Ge1 Hf1 O6 Sr2 in Fm-3m by LDA → volume 12 Å³ per atom
Sc2GaAlN4 in P4/mmm by PBE → volume 10 Å³ per atom
rhombohedral Sb, (0001)-plane biaxial strain: +2% by CHGNet 0.3.0 (machine-learned potential) → volume 31 Å³ per atom [experiment: unstrained Sb (R-3m): volume 30.20 Å³/atom (diffraction)]
Ge1 Pt8 Si7 in Cm by optB88-vdW → volume 16 Å³ per atom
hcp Fe in P63/mmc, +2.25% biaxial strain in the (10-10) plane by EAM (force field) → volume 12 Å³ per atom [experiment: unstrained Fe (Im-3m): volume 11.77 Å³/atom (300 K, diffraction)]
Nb4 P5 Ta1 in C2/m by PBEsol → volume 16 Å³ per atom
Zr4Al2CN in P-3m1, +2.4% biaxial strain in the (0001) plane by PBEsol → volume 17 Å³ per atom
Al1 Co2 Cu1 O4 in C2/m, (001)-plane biaxial strain: +1.5% by PET-OMAD-S (machine-learned potential) → volume 10 Å³ per atom
Cu3 Ni3 Sn2 in Pm by r2SCAN → volume 13 Å³ per atom
VRuO4 in Cmmm, -1% biaxial strain in the (001) plane by PBEsol → volume 10 Å³ per atom
C2 Ta1 W1 in R-3m, +3.6% [0001] uniaxial strain by PBE → volume 11 Å³ per atom
β-quartz SiO2, +1% [11-20] uniaxial strain by Tersoff (force field) → volume 14 Å³ per atom [experiment: unstrained SiO2 (P6222): volume 13.23 Å³/atom (diffraction)]
Ba1 Pb3 in R-3m by PBE → volume 35 Å³ per atom
pyrite-type GeO2 by MACE-MPA-0 (machine-learned potential) → volume 9 Å³ per atom [experiment: GeO2 (P42/mnm): volume 9.21 Å³/atom (diffraction)]
rutile SnO2, (001)-plane biaxial strain: -1% by PBEsol → volume 12 Å³ per atom [experiment: unstrained SnO2 (P42/mnm): volume 11.91 Å³/atom (diffraction)]
cubic perovskite SrCrO3 in Pm-3m by PET-OMat-S (machine-learned potential) → volume 12 Å³ per atom
Ge5 N8 Zr1 in R-3m by PBEsol → volume 11 Å³ per atom
face-centered cubic Zr by MACE-MPA-0 (machine-learned potential) → volume 23 Å³ per atom [experiment: Zr (Im-3m): volume 23.72 Å³/atom (diffraction)]
SnS2 in Fd-3m by CHGNet 0.3.0 (machine-learned potential) → volume 25 Å³ per atom
Al8 K1 Y1 in C2/m by PET-OMAD-S (machine-learned potential) → volume 21 Å³ per atom
Y2Si2O7 in P21/m by PBEsol → volume 13 Å³ per atom [experiment: volume 12.79 Å³/atom (diffraction)]
Mg6 S7 Zn1 in R-3m, +2% [0001] uniaxial strain by PET-OMat-S+D3(BJ) (machine-learned potential) → volume 17 Å³ per atom
Br4 Sn1 Sr1 in P4/nmm by optB88-vdW → volume 31 Å³ per atom
rhombohedral LiMnO2 in R-3m by PET-OMat-S (machine-learned potential) (remark: not the ground state) → volume 9 Å³ per atom [experiment: LiMnO2 (Pmmn): volume 9.26 Å³/atom (diffraction)]
Ca1 H1 Mg1 N1 in Imma by PET-OMat-S (machine-learned potential) → volume 14 Å³ per atom
zinc blende InP, (001)-plane biaxial strain: +1% by GFN1-xTB (tight binding) → volume 27 Å³ per atom [experiment: unstrained InP (F-43m): volume 25.03 Å³/atom (diffraction)]
O2 Ta1 in R-3m by PBE+D3(BJ) → volume 12 Å³ per atom [experiment: O2 Ta1 (I41/a): volume 11.31 Å³/atom (diffraction)]
Br1 Cl1 Ni1 in Cc by LDA → volume 21 Å³ per atom
As2 Ga3 In1 N2 in Pm, external pressure of 4 GPa by PBE → volume 18 Å³ per atom
HgZn3S4 in Pm, at 3 GPa by PET-MAD-S 1.6+D3(BJ) (machine-learned potential) → volume 20 Å³ per atom
carobbiite (KF) by PET-OMAD-S (machine-learned potential) → volume 19 Å³ per atom [experiment: volume 19.11 Å³/atom (diffraction)]
C2 Hf1 Zr1 in R-3m by PBE → volume 13 Å³ per atom